According to PET-MAD-S 1.6+D3(BJ) (machine-learned potential), trigonal Na2TeF6 (space group P-31c) has a polycrystalline shear wave velocity of 2.074 km s⁻¹ and a Debye characteristic temperature from elastic data of 282.1 K.
At the PBEsol level, hexagonal ScV2B6 (space group P6/mmm) (P6/mmm ordering, 42% unlike pairs) shows a polycrystalline shear wave velocity of 7.289 km s⁻¹ and a Debye characteristic temperature from elastic data of 1177 K.
At the r2SCAN level, hexagonal Mn2Co3Si (space group P63/mmc) (lattice parameters set to Ti2Co3Si values) shows a polycrystalline shear wave velocity of 3.170 km s⁻¹ and a Debye characteristic temperature from elastic data of 460.0 K.
According to r2SCAN, InAsS3Se (space group P1) has a polycrystalline shear wave velocity of 1.701 km s⁻¹ and a Debye characteristic temperature from elastic data of 186.9 K.
According to SevenNet-l3i5 (machine-learned potential), orthorhombic Ba4GeTeIBr (space group Imma) (Imma ordering, 100% unlike pairs) has a polycrystalline shear wave velocity of 1.446 km s⁻¹ and a Debye characteristic temperature from elastic data of 136.7 K.
At the PET-OMat-S (machine-learned potential) level, orthorhombic ordered ZrSe0.5S0.5 (space group Ama2) shows a polycrystalline shear wave velocity of 1.963 km s⁻¹ and a Debye characteristic temperature from elastic data of 243.1 K.
At the PBEsol level, trigonal ordered CdSe0.5Te0.5 (space group P3m1) shows a polycrystalline shear wave velocity of 1.565 km s⁻¹ and a Debye characteristic temperature from elastic data of 166.7 K.
At the PBEsol level, tetragonal Co5Al4Ge (space group P4/mmm) shows a polycrystalline shear wave velocity of 3.734 km s⁻¹ and a Debye characteristic temperature from elastic data of 551.3 K.
At the PBEsol level, tetragonal Eu2InBi5 (space group I4/mmm) (remark: not the ground state) shows a polycrystalline shear wave velocity of 1.227 km s⁻¹ and a Debye characteristic temperature from elastic data of 133.6 K.
At the LDA+U level, cubic KLaTi2O6 (space group Fm-3m) shows a polycrystalline shear wave velocity of 4.734 km s⁻¹ and a Debye characteristic temperature from elastic data of 693.0 K.
At the PBEsol level, tetragonal Co4Cu3 (space group I4/mmm) (lattice parameters set to Co4Pt3 values) shows a polycrystalline shear wave velocity of 2.465 km s⁻¹ and a Debye characteristic temperature from elastic data of 350.4 K.
According to PBEsol, tetragonal BaPbUCoO6 (space group P4/nmm) has a polycrystalline shear wave velocity of 2.492 km s⁻¹ and a Debye characteristic temperature from elastic data of 340.9 K.
At the PBEsol level, rhombohedral GdCuAl4Ge2 (space group R-3m) shows a polycrystalline shear wave velocity of 3.266 km s⁻¹ and a Debye characteristic temperature from elastic data of 406.2 K.
At the PBEsol level, trigonal Ni5Al3 (space group P3m1) shows a polycrystalline shear wave velocity of 2.962 km s⁻¹ and a Debye characteristic temperature from elastic data of 433.4 K.
According to SevenNet-l3i5 (machine-learned potential), LaYSi2O7 (space group C2/m) (C2 order with 67% unlike pairs) has a polycrystalline shear wave velocity of 3.014 km s⁻¹ and a Debye characteristic temperature from elastic data of 417.7 K.
According to PET-OMAD-S (machine-learned potential), monoclinic La3GeS2 (space group C2/c) has a polycrystalline shear wave velocity of 1.899 km s⁻¹ and a Debye characteristic temperature from elastic data of 213.7 K.
At the HSE06 level, tetragonal Ca2Rh (space group I4/mmm) shows a polycrystalline shear wave velocity of 2.131 km s⁻¹ and a Debye characteristic temperature from elastic data of 234.5 K.
According to PBEsol, triclinic CdAuF5 (space group P-1) has a polycrystalline shear wave velocity of 1.436 km s⁻¹ and a Debye characteristic temperature from elastic data of 186.9 K.
At the r2SCAN level, tetragonal AgFeRh4Al2 (space group P4/mmm) shows a polycrystalline shear wave velocity of 2.986 km s⁻¹ and a Debye characteristic temperature from elastic data of 414.2 K.
At the PBEsol level, orthorhombic CsHg2InTe4 (space group I222) shows a polycrystalline shear wave velocity of 1.052 km s⁻¹ and a Debye characteristic temperature from elastic data of 103.2 K.
At the PBEsol level, orthorhombic NaIn2I3 (space group Immm) shows a polycrystalline shear wave velocity of 1.168 km s⁻¹ and a Debye characteristic temperature from elastic data of 116.6 K.
At the PBEsol level, MoAu5 (space group P-62m) shows a polycrystalline shear wave velocity of 1.739 km s⁻¹ and a Debye characteristic temperature from elastic data of 228.4 K.
At the MACE-MPA-0 (machine-learned potential) level, tetragonal Fe7InCN (space group P4/nmm) shows a polycrystalline shear wave velocity of 3.374 km s⁻¹ and a Debye characteristic temperature from elastic data of 501.2 K.
According to HSE06, orthorhombic TaCu (space group Cmcm) has a polycrystalline shear wave velocity of 1.873 km s⁻¹ and a Debye characteristic temperature from elastic data of 254.9 K.
According to SevenNet-0 (machine-learned potential), triclinic In2SnS (space group P1) has a polycrystalline shear wave velocity of 1.044 km s⁻¹ and a Debye characteristic temperature from elastic data of 109.7 K.
At the PBEsol level, tetragonal Ta4RuFe3 (space group P4/mmm) shows a polycrystalline shear wave velocity of 2.272 km s⁻¹ and a Debye characteristic temperature from elastic data of 313.4 K.
According to PET-OMat-S (machine-learned potential), tetragonal Co2MnGa (space group P4/mmm) (P4/mmm ordering, 67% unlike pairs) has a polycrystalline shear wave velocity of 3.181 km s⁻¹ and a Debye characteristic temperature from elastic data of 465.6 K. Experiment gives Co2MnGa (L21 full Heusler, Fm-3m) a Debye temperature of 360 K (single crystal, calorimetric, specific heat).
According to r2SCAN, hexagonal MnCoP (space group P-62m) (lattice parameters set to MnRhP values) has a polycrystalline shear wave velocity of 2.853 km s⁻¹ and a Debye characteristic temperature from elastic data of 392.6 K.
According to r2SCAN, Ga3Al3P4N2 (space group P3m1) has a polycrystalline shear wave velocity of 4.080 km s⁻¹ and a Debye characteristic temperature from elastic data of 526.4 K.
At the MACE-MPA-0 (machine-learned potential) level, monoclinic MnFe4Pt2Ni (space group Pm) shows a polycrystalline shear wave velocity of 2.568 km s⁻¹ and a Debye characteristic temperature from elastic data of 363.1 K.
According to MACE-MPA-0 (machine-learned potential), CsKNa2Te2 (space group I-4m2) has a polycrystalline shear wave velocity of 1.472 km s⁻¹ and a Debye characteristic temperature from elastic data of 145.3 K.
According to PET-MAD-S 1.6 (machine-learned potential), triclinic Rb2PbHfSe4 (space group P1) has a polycrystalline shear wave velocity of 1.906 km s⁻¹ and a Debye characteristic temperature from elastic data of 202.0 K.